DFT results

According to r2SCAN, YSn [Pnma] has an E_f of -0.78 eV atom⁻¹.
According to r²SCAN+rVV10, YAg [Cmcm, orthorhombic] has a mean atomic volume of 24.3 A^3/atom. When YAg (Pm-3m) is measured, the volume is 23.52 Å³/atom (diffraction).
According to HSE06, BeSO4 [I-4, tetragonal] has a calculated energy gap of 9.23 eV.
At the the Bethe-Salpeter equation (on r²SCAN's bands) level, cubic perovskite CsCaF3 [Pm-3m] (gap: G0W0) shows a Bethe-Salpeter binding energy E_b of the first singlet exciton of 1.374 eV, an energy offset ΔE of the lowest optically bright exciton from the lowest singlet state of 0.000 meV, a total oscillator strength of the lowest bright exciton of 21.67 per nm³, an oscillator strength of the first bright exciton along its strongest polarization direction of 21.7 per nm³ and a singlet–triplet energy gap ΔE_ST of 301.3 meV.
At the r²SCAN+rVV10 level, BaIn2O4 [Fd-3m, cubic] shows an E_f of -2.16 eV atom⁻¹.
According to r2SCAN, LiTlO2 [I41/amd, tetragonal] has an ε_∞ of 5.95, a lowest optical phonon frequency of 38 1/cm, a top of the phonon spectrum at Γ with the LO–TO correction applied of 548 1/cm and a frequency of Li vibrating in phase with its periodic images of 241 1/cm.
According to PBEsol, NaCoF3 [Cmcm, orthorhombic] has a magnetic moment per atom of 0.00 μB/atom.
At the r2SCAN level, CaIrCuH6 [R3m, rhombohedral] shows a mean atomic volume of 9.9 A^3/atom.